1. monoclinic HgPb2S3 (C2/m, no. 12): r2SCAN calculated minimum direct energy gap 1.256 eV
2. tetragonal ordered Mg0.5Hg0.25Zn0.25S (I-42m, no. 121), (100) slab, 8.5 Å thick film: HSE06 calculated minimum direct energy gap 2.705 eV
3. ZrPtSSe3 (Cm), sheet, 2 layers: LDA calculated minimum direct energy gap 0.421 eV
4. triclinic SbAlTe3 (P-1, no. 2): HSE06 calculated minimum direct energy gap 0.298 eV
5. Ga2TeS (P63mc): evGW0@r²SCAN calculated minimum direct energy gap 1.739 eV
6. tetragonal gallium monoarsenide (GaAs) (P42/mnm, no. 136): HSEsol calculated minimum direct energy gap 1.244 eV; vs experiment: GaAs (zincblende, F-43m): band gap 1.42 eV (297 K, earlier measurement quoted from literature)
7. orthorhombic CdBe2Se3 (Fdd2, no. 43), (010) slab, 11.6 Å thick film: GLLB-SC calculated minimum direct energy gap 3.871 eV
8. monoclinic Ga2HgSe2 (C2/m, no. 12): HSE06 calculated minimum direct energy gap 1.920 eV, direction-averaged hole mass m_h (harmonic mean) 0.295 m_e
9. Sn3GeO8 (Immm), (010) surface, 9.9 Å film: r2SCAN calculated minimum direct energy gap 0.882 eV
10. 3R-Lu2CCl2: r2SCAN calculated minimum direct energy gap 1.379 eV
11. tetragonal SnRaLi2Se4 (I-42m, no. 121), (100) slab, 10.7 Å thick film: TASK calculated minimum direct energy gap 2.764 eV
12. orthorhombic dicesium selenide (Cs2Se) (Fdd2, no. 43), (010) slab, 19.2 Å thick film: HISS calculated minimum direct energy gap 2.797 eV
13. Pb2Sn2SeTe3 (R-3m), (10-10) surface, 3.8 Å film: HSE06 (remark: doubtful: the gap is so narrow that the bands may be crossed or inverted) calculated minimum direct energy gap 0.364 eV
14. trigonal ScLuLa2O6 (P3m1, no. 156), (11-20) slab, 7.4 Å thick film: SOGGA calculated minimum direct energy gap 2.879 eV
15. monoclinic ordered Cd0.2Zn0.8S0.4Te0.6 (Cm, no. 8), (010) slab, 6.2 Å thick film: HISS calculated minimum direct energy gap 3.132 eV
16. tetragonal B5N4P (I-4, no. 82), (100) slab, 9.0 Å thick film: HSE06 calculated minimum direct energy gap 2.644 eV
17. pyrite-type FeTe2 (Pa-3), (001) surface, 15.4 Å film: HISS calculated minimum direct energy gap 1.796 eV
18. CaTiF6 (Fm-3m), (001) surface, 12.3 Å film: PBEsol calculated minimum direct energy gap 4.613 eV
19. orthorhombic dialuminum triselenide (Al2Se3) (Imm2, no. 44), (110) slab, 14.5 Å thick film: PBEsol calculated minimum direct energy gap 2.051 eV; vs experiment: bulk Al2Se3 (defect wurtzite, P63mc): band gap 3.1 eV (300 K)
20. hexagonal chromium disilicide, (0001) slab, 10.5 Å thick film: HSE06 calculated minimum direct energy gap 0.450 eV; vs experiment: bulk CrSi2 (P6222): smallest direct gap 0.67 eV (optical absorption)
21. BaH4O2Br2 (C2/c), (001) surface, 7.6 Å film: HSE12s calculated minimum direct energy gap 5.668 eV
22. rhombohedral iridium(III) fluoride (IrF3) (R-3c, no. 167), (11-20) slab, 7.4 Å thick film: HSE06 calculated minimum direct energy gap 2.010 eV
23. InAl2P2As (P63mc): HISS calculated minimum direct energy gap 2.152 eV
24. Al5PSb4 (I-4), (100) surface, 4.7 Å film: HSE06 (remark: doubtful: the gap is so narrow that the bands may be crossed or inverted) calculated minimum direct energy gap 0.485 eV
25. trigonal CdPb2SeTe2 (P3m1, no. 156), (11-20) slab, 4.4 Å thick film: MS1 calculated minimum direct energy gap 1.509 eV
26. Cd2Zn3S2Se3 (Imm2), (100) surface, 6.0 Å film: PBEsol calculated minimum direct energy gap 1.620 eV
27. orthorhombic Zn2HgTe3 (Imm2, no. 44), (010) slab, 6.6 Å thick film: vdW-DF3-opt2 calculated minimum direct energy gap 1.143 eV
28. K2PtSb2 (Cmcm): HISS calculated minimum direct energy gap 1.313 eV
29. rhombohedral ordered Mg0.4Cd0.2Zn0.4Se (R3m, no. 160), (11-20) slab, 4.1 Å thick film: HISS calculated minimum direct energy gap 3.575 eV
30. orthorhombic SnCaBa (Pnma, no. 62), (010) slab, 7.9 Å thick film: HSE06 calculated minimum direct energy gap 0.364 eV
31. orthorhombic InB4Sb5 (Imm2, no. 44), (100) slab, 7.5 Å thick film: HSE06 calculated minimum direct energy gap 1.007 eV
32. BSe (Fmm2), sheet, 1 layer: v2-sregTM calculated minimum direct energy gap 3.427 eV